Computed values

r2SCAN+rVV10 run on RhTiS3 (rhodium titanium sulfide) [P-31m] finished: calculated energy gap = 0.00 eV
r2SCAN run on SrGaO [P4/nmm] finished: ρ = 4.70 g/cm^3, energy relative to competing phases = 230 meV per atom, atomisation energy per atom = 4.26 eV per atom, DOS at E_F = 0.29 per eV per atom
HSE06 run on MgW2MoN6 [P63/mmc] finished: calculated smallest direct gap = 1.95 eV
r2SCAN run on D03 Fe3Ga (331) surface finished: WF = 4.32 eV
HSE06 run on KFe2S3 (potassium iron sulfide) [Cmcm] finished: calculated smallest direct gap = 2.50 eV
r2SCAN run on InB (indium boride) [P-3m1] finished: total magnetic moment per atom = 0.00 μB/atom
r2SCAN+rVV10 run on Bi1 F1 Mn1 O2 [Cm] finished: calculated energy gap = 0.87 eV
r2SCAN+rVV10 run on NiSi2S5 [P21] finished: total magnetic moment per atom = 0.00 μB/atom
r2SCAN+rVV10 run on (AsF3)(BF3) [P21] finished: V/N = 14.4 Å3/atom
r2SCAN run on HfZrWAu [P4/nmm] finished: total magnetic moment per atom = 0.00 μB/atom
r2SCAN run on BaAg intermetallic [Cmcm] finished: total magnetic moment per atom = 0.00 μB/atom
r2SCAN run on BaZnSb2O5 [P21/c] finished: formation enthalpy = -1.82 eV per atom
r2SCAN+DMFT at 600 K with a fixed double counting, paramagnetic run on Ti3Mn4Ru2Ge3 (titanium manganese ruthenium germanide) [I4/mmm], double counting: fixed, bands: r2scan, kelvin: 600 finished: DMFT bandgap E_g in the PM phase = 0.0 eV, largest PM-state long-lived site magnetic moment along one axis calculated with DMFT = 0.96 μ_B, largest DMFT instantaneous on-site magnetic moment (z component) = 2.16 μ_B
r2SCAN+rVV10 run on Zn3As2 (trizinc diarsenide) [P42/nmc] finished: V/N = 19.8 Å3/atom [expt.: Zn3As2 (Pn-3m): volume 19.61 Å³/atom (diffraction)]
r2SCAN run on Ti2Ni2In [P4/mbm] finished: formation enthalpy = -0.44 eV per atom
r2SCAN+rVV10 run on CuBi3 intermetallic [Pmna] finished: V/N = 29.8 Å3/atom